First-principles data

We ran HSE06@PBE on ordered CsPbCl1.5I1.5 (No. 115) and found that its calculated band gap is 2.5 eV.

We ran HSE06@PBE on rock-salt gallium nitride (-4.5% equibiaxial strain in (001), other strain components zero) (remark: doubtful: the step to a band edge, which was taken from another method's bands, may not hold here) and found that its calculated band gap is 1.9 eV. Measurements on unstrained GaN (wurtzite, P63mc) find a band gap of 3.4 eV (optical).

When GaAlN2 (P3m1) (+1% biaxial strain in the (0001) plane) is calculated with HSE06@PBE (remark: doubtful: the step to a band edge, which was taken from another method's bands, may not hold here), the calculated band gap is 3.9 eV.

When rutile tin dioxide (No. 136) is calculated with GW (G₀W₀@PBE), the calculated band gap is 1.9 eV. Experimentally, SnO2 (P42/mnm) has a band gap of 3.6 eV (n-type).

We ran PBEsol on scheelite-type strontium tungstate (external pressure of 7.5 GPa) and found that its calculated band gap is 4.4 eV.

When Zr3SiO8 (No. 215) (keeping the Zr3TiO8 lattice) is calculated with PBE0, the calculated band gap is 6.3 eV.

We ran GW (G₀W₀@PBEsol) on NaCl-type calcium selenide and found that its calculated band gap is 3.7 eV. In experiments on it, the band gap is 3.85 eV (NaCl structure, 2 K, indirect, X-Gamma).

We ran PBEsol on PbZn2GeO6 (No. 146) (keeping the Zn2SnGeO6 lattice) and found that its calculated band gap is 0.6 eV.

We ran LDA on Ga3PSb2 (No. 119) (keeping the Ga3AsSb2 lattice) and found that its calculated band gap is 0.0 eV.

When a 2D slab of InS (indium monosulfide) is calculated with HSEsol, the calculated band gap is 2.9 eV.

When rhombohedral lanthanum ferrite (ferromagnetically ordered) is calculated with optB86b-vdW, the calculated band gap is 0.0 eV.

When MoHfS4 (No. 187) (-1.5% equibiaxial strain in (0001)) is calculated with LDA, the calculated band gap is 0.0 eV.

When TiSiO4 (titanium orthosilicate) (No. 216) (+2.4% shear deformation between [110] and [001]) is calculated with HSE06, the calculated band gap is 5.7 eV.

When ordered Hf0.25Zr0.25Ti0.5Si2 (No. 21) (+1.2% shear deformation between [100] and [001]) is calculated with PBEsol, the calculated band gap is 0.0 eV.

When ordered Sr0.5Ca0.5O (No. 166) (uniaxial [0001] strain of -1.2%) is calculated with LDA, the calculated band gap is 3.2 eV.

We ran HSE06@PBE on ordered Hf0.25Zr0.75O2 (No. 111) and found that its calculated band gap is 6.2 eV.

We ran HSE06@PBE on orthorhombic barium bromide (No. 62) (external pressure of 4 GPa) and found that its calculated band gap is 5.1 eV.

We ran GW (G₀W₀@PBE) on GaInN2 (P-4m2) and found that its calculated band gap is 0.9 eV. Experimentally, In0.5Ga0.5N (alloy, wurtzite, P63mc) has a band gap of 1.75 eV (film, 295 K, optical absorption).

We ran vdW-DF on AlIn5P6 (No. 115) (external pressure of 6 GPa) (remark: doubtful: the result may owe much to the strain of another method's geometry) and found that its calculated band gap is 1.6 eV.

When stannite-type copper cadmium tin selenide (-0.8% equibiaxial strain in (001)) is calculated with r2SCAN, the calculated band gap is 0.0 eV. In experiments on unstrained Cu2CdSnSe4 (I-42m), the band gap is 0.89 eV.

When α-silicon nitride (uniaxial [0001] strain of -0.8%) is calculated with PBE0@PBE, the calculated band gap is 6.7 eV. As measured, unstrained Si3N4 (P31c) has an optical gap of 5.6 eV (powder, diffuse reflectance edge).

When ordered In0.75Al0.25Sb0.5As0.5 (No. 5) (+1.6% equibiaxial strain in (100), other strain components zero) is calculated with HSE06, the calculated band gap is 0.4 eV.

When FeTaGe (No. 189) (spin polarisation off) is calculated with PBE, the calculated band gap is 0.0 eV.

When VNbO5 (No. 8) (-2.4% equibiaxial strain in (001)) is calculated with PBE, the calculated band gap is 1.7 eV.

We ran HSE06 on TiMoTe4 (No. 123) (+0.75% equibiaxial strain in (001)) and found that its calculated band gap is 0.0 eV.

We ran PBE on Al3GaN4 (Pm-3m) (at 3 GPa) and found that its calculated band gap is 2.1 eV. Experiment gives Al0.75Ga0.25N (alloy, wurtzite, P63mc) a band gap of 5.25 eV (film, 300 K, deep-UV photoluminescence).

When BiKO2 (No. 166) (external pressure of 7.5 GPa) is calculated with PBEsol, the calculated band gap is 0.9 eV.

We ran r²SCAN+SOC on a sheet of Hf3TiTe8 and found that its calculated band gap is 0.0 eV.

When baddeleyite (zirconium dioxide) is calculated with LDA, the calculated band gap is 3.5 eV. When ZrO2 (P21/c) is measured, the band gap is 5.5 eV.

When InGaO3 (R-3) (+1.6% uniaxial strain along [0001]) is calculated with PBE, the calculated band gap is 1.8 eV. In experiments on unstrained InGaO3 (β-Ga2O3 type, C2/m), the band gap is 3.3 eV (approximate).

We ran r2SCAN on Ni2Sc (No. 227) and found that its calculated band gap is 0.0 eV.

We ran GW (G₀W₀@PBE) on cubic perovskite cesium cadmium fluoride (uniaxial [110] strain of +2%) and found that its calculated band gap is 6.0 eV.